Calculated properties

Crystal & Space group & Case & experiment & Functional & Remark & Result \\
\hline
Cd1 Mg1 O3 Zn1 & P$\bar{3}$m1, No. 164 & P$\bar{3}$m1-ordered, unlike-pair fraction 0% & - & SevenNet-l3i5 (machine-learned potential) & - & volume 11 A^3/atom \\
K2 O6 Ta1 V1 & P4/mmm, No. 123 & - & - & DFT-PBEsol & - & volume 12 A^3/atom \\
Ba2 Ca1 O9 Ti3 & P4/mmm, No. 123 & - & - & vdW-DF-C09 & - & CBM effective mass 0.57 m0 \\
Al3 B3 N5 P1 & P3m1, No. 156 & - & - & PBE+D3(BJ) & - & CBM effective mass 0.51 m0 \\
HfZrGe2O8 & Pmm2 & - & - & DFT-PBE & - & calculated minimum direct band gap 1.183 eV \\
HfSnS2Se2 & - & sheet, -3% uniaxial strain in its plane, at right angles to a shortest lattice vector & - & MACE-MPA-0 (machine-learned potential) & - & strain energy 6.406 meV/atom; σ$_{2D}$ (uniaxial, tensile positive) -1.690 N/m \\
As2 Pd1 & Pa$\bar{3}$, No. 205 & - & - & DFT-PBE & - & DOS within ~0.4 eV of E$_{F}$ 0.287 states/eV per atom \\
Ir1 O4 Ti1 & Cmmm, No. 65 & uniaxially strained by +2% along [001], zero transverse strain & - & DFT (LDA) & - & calculated band gap 0.0 eV \\
Re1 S4 Ti1 & P$\bar{6}$m2, No. 187 & at 2 GPa & - & r²SCAN+rVV10 & - & magnetic moment 0.1 μB/atom \\
SiGa & I-4m2 & - & - & DFT-PBE & - & DOS within ~0.2 eV of E$_{F}$ 0.446 states/eV per atom; mean magnitude of the group velocity on the Fermi surface 11.29 10⁵ m/s \\
brownmillerite Sr$_{2}$In$_{2}$O$_{5}$ & - & under uniaxial strain of -0.8% in the [100] direction & - & DFT-r2SCAN & doubtful & direction-averaged hole mass m$_{h}$ (harmonic mean) 0.756 m0 \\
NaNbO3 & R3m & - & NaNbO3 (Pbcm): volume = 11.88 Å³/atom (diffraction) & DFT-PBE & - & volume 13 A^3/atom \\
Ge1 Li2 O3 & Cmc2$_{1}$, No. 36 & - & - & DFT-PBE & without LO-TO splitting & highest optical phonon frequency at Γ 765 cm-1 \\
Na6BiSbO8 & P2 & - & - & SevenNet-0 (machine-learned potential) & - & formation energy per atom -1.5 eV/atom \\
Ta$_{3}$AlC$_{2}$ MAX phase & - & - & volume = 13.18 Å³/atom (293 K, diffraction) & MACE-MPA-0 (machine-learned potential) & - & volume 13 A^3/atom \\
D03 Fe$_{3}$Al & - & - & saturation moment per atom = 1.3 μB & DFT-r2SCAN & - & magnetic moment 1.8 μB/atom \\
SnGeSSe & - & sheet & - & PW91 & doubtful & electron affinity (EA) 3.9 eV \\
Ga1 In2 P3 & Imm2, No. 44 & under uniaxial strain of -0.75% in the [100] direction & - & PBE+D3 & - & calculated minimum direct band gap 0.691 eV \\
C2 Mo1 Nb1 & Pmm2, No. 25 & +1% equibiaxial strain in (001), other strain components zero & - & DFT-r2SCAN & - & DOS within ~0.2 eV of E$_{F}$ 0.625 states/eV per atom; mean magnitude of the group velocity on the Fermi surface 3.662 10⁵ m/s; strain energy 5.424 meV/atom; average in-plane stress (σ$_{xx}$ + σ$_{yy}$)/2 (tensile > 0) 7.698 GPa \\
Ge2 Nb1 Sb1 & P3m1, No. 156 & at the lattice parameters of VGe$_{2}$Sb & - & rSCAN & - & DOS within ~0.4 eV of E$_{F}$ 0.510 states/eV per atom \\
Ge1 O8 Si1 Sn2 & P1, No. 1 & - & - & DFT-PBEsol & - & volume 18 A^3/atom \\
HfZrO4 & P-4m2 & -2% biaxial strain in the (001) plane & - & DFT-PBEsol & without LO-TO splitting & highest optical phonon frequency at Γ 698 cm-1 \\
fcc Cu & - & - & volume = 11.81 Å³/atom (diffraction) & PET-MAD-S 1.6 (machine-learned potential) & - & volume 11 A^3/atom \\
MnPtNi & P3m1 & - & - & DFT-PBEsol & not the ground state & volume 13 A^3/atom \\